CdMgO<sub>4</sub>Zn<sub>2</sub> (P4/mmm), superlattice with 2/2 periodicity | PW91 | volume: 11.0 Å³/atom
TiPtGe2 (Pmn21) | LAK | volume: 17.2 Å³/atom
Ni2SeS (P-3m1), 2 + 2 superlattice | PET-OMat-S (machine-learned potential) | volume: 14.4 Å³/atom
C<sub>2</sub>NiY (Amm2) | GGA-PBE | volume: 12.2 Å³/atom
rutile WO2 (P42/mnm) | GGA-PBE | volume: 11.3 Å³/atom [experiment: WO2 (P21/c): volume = 11.09 Å³/atom (diffraction)]
CoIr (P-6m2), superlattice with 1/1 periodicity | SevenNet-l3i5 (machine-learned potential) (remark: not the ground state) | volume: 12.7 Å³/atom
L21 Co<sub>2</sub>MnSb | PET-OMat-S (machine-learned potential) | volume: 13.5 Å³/atom
As<sub>4</sub>PdPt (P-1), superlattice with 1/1 periodicity | GGA-PBEsol | volume: 19.5 Å³/atom
Ta3Nb3As2P4 (Pmm2), 2 + 2 superlattice | GGA-PBE | volume: 16.5 Å³/atom
Zr2MoWN4 (P-6m2), 1 + 1 superlattice | PW91 | volume: 12.9 Å³/atom
Hf<sub>2</sub>MoN<sub>4</sub>W (P-6m2), superlattice with 2/2 periodicity | GGA-PBE | volume: 10.9 Å³/atom
C<sub>2</sub>SiV (P6<sub>3</sub>mc) | GGA-PBE | volume: 11.1 Å³/atom